Simulation summary

Q: What does DFT-r2SCAN give for the (10-11) surface of Al<sub>2</sub>Mg<sub>15</sub>Ba<sub>2</sub> (R-3m, #166) (remark: on (10−11), next to Ba and Mg)?
A: The barrier to splitting adsorbed H2 in r2SCAN is 0.50 eV, the barrier to splitting gaseous H2 in r2SCAN is 0.435 eV, the energy of H2's fragments side by side in r2SCAN is -0.67 eV and the transition-state energy for splitting H2 in r2SCAN is 0.43 eV.

Q: What does DFT-r2SCAN give for IrRh<sub>24</sub>Co<sub>23</sub>As<sub>24</sub> (Pm, #6)?
A: The magnetic moment is 0.3 μB/atom.

Task: estimate the DFT-r2SCAN result for the (0001) surface of MnHgTeO<sub>6</sub> (P312, #149).
Answer: adsorption energy of whole H2 in r2SCAN -0.11 eV

Q: What does r2SCAN+rVV10 give for BiTmPo<sub>3</sub> (R-3m, #166) (without spin polarization)?
A: The formation energy is -0.7 eV/atom.

Q: What does r2SCAN, against HSE06's band edges give for interstitial Cl in GeO (P2<sub>1</sub>2<sub>1</sub>2<sub>1</sub>, #19)?
A: The defect's donor level, below the conduction-band bottom is 1.02 eV, the defect's acceptor level, above the valence-band top is 0.72 eV and the defect's deepest level, from the nearer band edge is 0.72 eV.

Q: What does DFT-r2SCAN give for NiCoY (Imma, #74)?
A: The largest atomic moment is 1.56 μB, the magnetisation is 0.00 T, the size of the spin polarisation at Fermi level is 0.00 % and the lead of parallel spins over the best other order is -13 meV per magnetic atom.

Q: What does DFT-r2SCAN give for a dilute Al impurity in alpha-ZrSi?
A: The heat of solution of Al on Zr's site is 1.48 eV, the heat of solution of Al on Zr's site at saturation is 1.53 eV, the change of volume by one atom of Al on Zr's site is -3.6 Å³ and the binding energy of Al on Zr's site with a vacancy is 0.24 eV.

Task: estimate the DFT-r2SCAN result for Pt<sub>6</sub>MnSb (Fm-3m, #225).
Answer: largest atomic moment 4.26 μB, magnetisation 0.00 T, size of the spin polarisation at Fermi level 0.00 % and lead of parallel spins over the best other order -45 meV per magnetic atom

Q: What does DFT-r2SCAN give for NiCoHo (Imma, #74)?
A: The density is 10.48 g/cm³, the energy above competing phases is 32 meV/atom and the states at Fermi level is 0.68 per eV per atom.

Q: What does DFT-HSE06 give for Bi<sub>2</sub>O<sub>2</sub>Se (I4/mmm, #139)?
A: The calculated band gap is 1.1 eV.

Q: What does HSEsol give for CdTl<sub>2</sub>GeTe<sub>4</sub> (I-42m, #121)?
A: The formation energy is -0.3 eV/atom.

Q: What does r2SCAN+rVV10 give for BaGeP<sub>2</sub>O<sub>8</sub> (P-3, #147)?
A: The density is 4.45 g/cm³, the energy above competing phases is -45 meV/atom and the cohesive energy is 5.63 eV/atom.

Task: estimate the DFT-r2SCAN result for the (107) surface of Fe2Co3 (I4/mmm).
Answer: surface energy 2.8 J/m2

Task: estimate the DFT-r2SCAN result for HfNi2 (I4/mmm).
Answer: volume 14 Å³/atom
Experiment gives HfNi2 (Fd-3m) a volume of 13.72 Å³/atom (diffraction).

Task: estimate the DFT-r2SCAN result for TaNdRa<sub>2</sub>O<sub>6</sub> (Fm-3m, #225).
Answer: electronic permittivity by r2SCAN 4.35

Q: What does DFT-r2SCAN give for BaLiN (P4<sub>2</sub>/mmc, #131)?
A: The magnetic moment is 0.0 μB/atom.

Task: estimate the the study of doping limits (r2SCAN, against HSE06's band edges) result for LiGaGe-type BeLiSb (P6<sub>3</sub>mc, #186).
Answer: n-type doping limit below the conduction-band bottom 1.29 eV and p-type doping limit above the valence-band top -1.13 eV

Q: What does DFT-r2SCAN give for Ru<sub>16</sub>BiBa<sub>7</sub>O<sub>48</sub> (P31m, #157)?
A: The calculated band gap is 0.3 eV.

Q: What does DFT-r2SCAN give for the (131) surface of CuHf<sub>2</sub>Si<sub>4</sub> (Cmcm, #63)?
A: The surface energy is 1.9 J/m2.

Task: estimate the DFT-r2SCAN result for TaS3 (C2/m).
Answer: density 5.61 g/cm³, energy above competing phases -47 meV/atom, cohesive energy 5.15 eV/atom and states at Fermi level 0.10 per eV per atom
In the lab, TaS3 (monoclinic, P21/m) shows a density of 6.2 g/cm³ (X-ray diffraction).

Q: What does DFT-r2SCAN give for Ru<sub>3</sub>TiO<sub>8</sub> (Immm, #71)?
A: The elongation of the equilibrium shape is 1.15, the flatness of the equilibrium shape is 1.21, the share of the equilibrium shape on its main form of face is 37 %, the mean surface energy of the equilibrium shape is 1.279 J/m², the formation energy of a 5 nm particle is -1.570 eV per atom and the sphericity of the equilibrium shape is 0.89.

Task: estimate the DFT-r2SCAN result for BaCa(O2)2 (P-1).
Answer: formation energy -2.1 eV/atom

Task: estimate the DFT-r2SCAN result for Tm7Ta8MnC16 (P-1) (no spin).
Answer: formation energy -0.6 eV/atom

Task: estimate the DFT-r2SCAN result for the (110) surface of La<sub>3</sub>SiCl<sub>3</sub> (I4<sub>1</sub>32, #214).
Answer: surface energy 0.5 J/m2

Task: estimate the HSEsol result for Zn<sub>8</sub>HgMg<sub>23</sub>Te<sub>32</sub> (P-42m, #111).
Answer: magnetic moment 0.0 μB/atom

Task: estimate the DFT-r2SCAN result for IrRu<sub>2</sub>B<sub>2</sub> (P4/mbm, #127).
Answer: magnetic moment 0.0 μB/atom

Q: What does r2SCAN+rVV10 give for TiGa<sub>11</sub>Se<sub>30</sub> (P1, #1)?
A: The volume is 25 Å³/atom.

Q: What does DFT-r2SCAN give for Au<sub>3</sub>Pd<sub>4</sub> (Immm, #71)?
A: The density is 15.08 g/cm³, the energy above competing phases is 12 meV/atom, the cohesive energy is 3.89 eV/atom and the states at Fermi level is 0.93 per eV per atom.

Q: What does DFT-r2SCAN give for Mg4CdTl3 (P4/mmm)?
A: The density is 7.38 g/cm³, the energy above competing phases is 18 meV/atom, the cohesive energy is 1.81 eV/atom and the states at Fermi level is 0.34 per eV per atom.

Task: estimate the r2SCAN+rVV10 result for the (312) surface of Cu<sub>3</sub>Pd<sub>4</sub>Sb (P4/mmm, #123).
Answer: work function 4.7 eV

Q: What does DFT-r2SCAN give for GaSrGeH (P3m1, #156)?
A: The shear modulus is 44 GPa and the Young's modulus is 103 GPa.

Q: What does DFT-r2SCAN give for Ti2Co3Pt3 (Pmmm)?
A: The volume is 13 Å³/atom.